SrCu2GeSi [No. 107] / r2SCAN / bulk resistivity at room temperature 11 μΩ-cm
In2NAs [P-4m2], -2.4% biaxial strain in the (001) plane / PBEsol (remark: doubtful) / bulk resistivity at room temperature 151 μΩ-cm
Zr2RuZn [No. 123] / PBEsol / bulk resistivity at room temperature 30 μΩ-cm
Ta2Ru2RhCo3 [No. 12] / r2SCAN / bulk resistivity at room temperature 17 μΩ-cm
WRuRhPt [No. 47] / r2SCAN / bulk resistivity at room temperature 24 μΩ-cm
TiNbMoGe [No. 99] / r2SCAN / bulk resistivity at room temperature 29 μΩ-cm
AuCd5 [P-62m] / PBEsol / bulk resistivity at room temperature 6 μΩ-cm
fcc Cu, -1% uniaxial strain parallel to [110] / r2SCAN / bulk resistivity at room temperature 2 μΩ-cm [lab value: unstrained Cu (Fm-3m): resistivity 1.67 μΩ cm (pure copper)]
SrAgPtSi2 [I-4m2] / r2SCAN / bulk resistivity at room temperature 23 μΩ-cm
NiRhAl2 [No. 156], lattice fixed to that of NiCuAl2 / PBEsol / bulk resistivity at room temperature 13 μΩ-cm
HfTaNbC3 [No. 156], +2.4% (11-20) biaxial strain, out-of-plane dimension fixed / PBEsol / bulk resistivity at room temperature 26 μΩ-cm
LaCuGa6 [No. 123] / r2SCAN / bulk resistivity at room temperature 19 μΩ-cm
CrB-type CaSi [No. 63], -2% uniaxial strain parallel to [100] / PBEsol / bulk resistivity at room temperature 29 μΩ-cm [lab value: unstrained CaSi (CrB type, Cmcm): resistivity 61.8 μΩ cm (300 K, four-point van der Pauw)]
Sr2NiCuAs2 [No. 187] / r2SCAN / bulk resistivity at room temperature 25 μΩ-cm
Nb6MoPt [No. 200] / PBEsol / bulk resistivity at room temperature 56 μΩ-cm
Nb2WAu2 [No. 139] / PBEsol / bulk resistivity at room temperature 33 μΩ-cm
Ni2CuSn [No. 139] / r2SCAN / bulk resistivity at room temperature 8 μΩ-cm
Sr2ZnAl [R3m] / PBEsol / bulk resistivity at room temperature 41 μΩ-cm
TiNbW2N4 [No. 25] / PBEsol / bulk resistivity at room temperature 56 μΩ-cm
Nb5Mo3 [No. 123] / r2SCAN / bulk resistivity at room temperature 7 μΩ-cm
Pd2Au [No. 15] / r2SCAN / bulk resistivity at room temperature 19 μΩ-cm
ScNb2Al4 [I4/mmm] / r2SCAN / bulk resistivity at room temperature 23 μΩ-cm
Ta3Te [No. 223] / r2SCAN / bulk resistivity at room temperature 38 μΩ-cm
YHfAg4 [Cmmm] / PBEsol / bulk resistivity at room temperature 18 μΩ-cm
W2GeSi3 [No. 129] / r2SCAN / bulk resistivity at room temperature 13 μΩ-cm
InSb2 [No. 164] / PBEsol / bulk resistivity at room temperature 17 μΩ-cm
Nb3Ru [No. 71] / PBEsol / bulk resistivity at room temperature 10 μΩ-cm
BaCaCu [No. 129], lattice fixed to that of BaCaZn / r2SCAN / bulk resistivity at room temperature 46 μΩ-cm
Sc4Al3 [No. 191] / r2SCAN / bulk resistivity at room temperature 47 μΩ-cm
rock-salt LaO, -3% (001) biaxial strain / PBEsol / bulk resistivity at room temperature 13 μΩ-cm [lab value: unstrained LaO (NaCl type, Fm-3m): resistivity 270 μΩ cm (300 K)]
MgRh5 [No. 189], lattice fixed to that of MgCu5 / PBEsol / bulk resistivity at room temperature 18 μΩ-cm
Hf2IrNi3 [No. 166] / PBEsol / bulk resistivity at room temperature 61 μΩ-cm